Simulation summary

compound; space group; case; functional; remark; result; measured
Fe2GdB2; I4/mmm; neutral gadolinium on the iron site (Gd(Fe)), 25-atom cell; PBEsol+DMFT; -; "largest screened d-shell local moment in the paramagnetic phase 0.769 μB; maximum equal-time d-shell moment 1.866 μB"; -
luberoite (Pt5Se4); -; -; MS-PBEl; -; theoretical bandgap energy 0.0 eV; -
tetragonal SrTiO3; I4/mcm; K substituting for Ti, 1 in 8; r2SCANh; -; "theoretical largest E_g near the Fermi energy 1.822 eV; theoretical E_LUMO − E_HOMO 0.329 eV; total spin magnetic moment of the cell 3 μB; maximum spin magnetic moment on a single atom 0.426 μB"; undoped SrTiO3 (I4/mcm): band gap = 3.2 eV (single crystal, 4.2 K, spectroscopic ellipsometry)
NiCoLa2O6; R-3; -; r²SCAN; -; volume per atom 11 Å3/atom; -
CoRh8; I4/mmm; (110) slab, 11.3 Å film; HSE; not the ground state; magnetic moment 1.5 μ_B/atom; -
ilmenite SnZnO3; -; substitutional copper on the tin site (Cu(Sn)), 1 in 8; HSE; -; "theoretical E_LUMO − E_HOMO 0.000 eV; total spin magnetic moment of the cell 1 μB; maximum spin magnetic moment on a single atom 0.830 μB"; -
Y4AsSb3; Cmmm; substitutional silicon on the arsenic site (Si(As)), 1 in 4; HSE; doubtful: it includes the strain energy of another functional's geometry; ΔE_sub 2.4 eV; -
Ir3HfCa2; P63/mmc; -; PET-OMat-S (machine-learned potential); -; "C44 30.58 GPa; Poisson's ratio ν_H in the Hill approximation 0.336; polycrystalline longitudinal sound velocity 4.075 km s⁻¹; polycrystalline shear wave velocity 2.025 km s⁻¹; θ_D from the mean sound velocity 251.1 K"; -
SnYCsCl6; P312; (11-20) slab, 7.2 Å film; MGGAC; -; valence band maximum below the vacuum level 7.1 eV; -
Pd2PtHf; I4/mmm; -; r²SCAN; -; theoretical bandgap energy 0.0 eV; -
dreyerite (VBiO4); -; substitutional arsenic on the bismuth site (As(Bi)), 1 in 6; optB88-vdW; doubtful: it includes the strain energy of another functional's geometry; ΔE_sub 1.8 eV; -
Sn3Ge3SeS3Te2; Cm; -; AM05; -; theoretical bandgap energy 0.2 eV; -